1. Sc5Ga2N7 (space group C2/m): SevenNet-l3i5 (machine-learned potential) (remark: without LO-TO splitting) highest phonon wavenumber at q = 0 (without LO–TO splitting) 650 1/cm
2. Ta$_2$LiKO$_6$ (space group R3), biaxially strained by -0.75% in the (0001) plane: PBEsol atomic volume 12 Å3/atom
3. NbAg (space group P63/mmc): PBE (remark: doubtful: it includes the strain energy of another functional's geometry) E$_f$ 1.1 eV atom⁻¹
4. MoSeTe, nanosheet, +1.5% in-plane biaxial strain: PBEsol avg. NN distance r$_{NN}$ 2.623 Å, height difference Δz between the highest and lowest atoms 4.138 Å, minimum first-shell coordination distance d$_{min}$ of Se 2.583 Å, longest Se bond length in the first coordination shell 2.632 Å
5. In$_2$LuGe (space group P4/mmm): PET-MAD-S 1.6 (machine-learned potential) lowest zone-center optical phonon frequency (negative if imaginary) -43.47 1/cm
6. Si$_7$C$_3$ (space group R3m): PBE calculated band-gap energy 0.0 eV
7. GeSiC2 (space group P-4m2): PBE E$_f$ 0.1 eV atom⁻¹
8. Fe2CoNi (space group P3m1): LAK density of states within about 0.2 eV of the Fermi energy 0.677 states/eV per atom, mean Fermi speed 3.335 10⁵ m/s, degree of spin polarisation around E$_F$ -66.91 %, maximum spin magnetic moment on a single atom 2.884 Bohr magnetons
9. Cu2P2S7 (space group C2/m): LDA density of states within about 0.4 eV of the Fermi energy 0.512 states/eV per atom
10. LiAlS2 (space group P3m1), -3% biaxial strain in the (0001) plane: HSE06 calculated band-gap energy 2.9 eV
11. defect chalcopyrite CdAl2S4 (space group I-4): PBE (remark: without LO-TO splitting) highest phonon wavenumber at q = 0 (without LO–TO splitting) 431 1/cm [measured: highest zone-centre phonon = 447 cm⁻¹ (at room temperature, by Raman scattering, on a single crystal)]
12. GaRu$_3$ (space group P6$_3$/mmc): LDA maximum spin magnetic moment on a single atom 0.000 Bohr magnetons
13. SrCu2Ga (space group R-3m), -0.5% uniaxial strain along [0001]: r2SCAN mean strain normal to the load axis 0.034 %
14. TiS (space group P6$_3$/mmc), +1% [0001] uniaxial strain, lateral dimensions fixed: PBE avg. NN distance r$_{NN}$ 2.491 Å, minimum first-shell coordination distance d$_{min}$ of Ti 2.491 Å, longest Ti bond length in the first coordination shell 2.491 Å
15. Hg2SSe (space group P3m1), +1.2% biaxial strain in the (0001) plane: MACE-MPA-0 (machine-learned potential) lowest zone-center optical phonon frequency (negative if imaginary) 24.14 1/cm
16. SiMoN$_2$F$_4$ (space group Amm2), lattice fixed to that of GeMoN$_2$F$_4$: PW91 (remark: doubtful) hole effective mass m$_h$* harmonically averaged over directions 1.873 m_e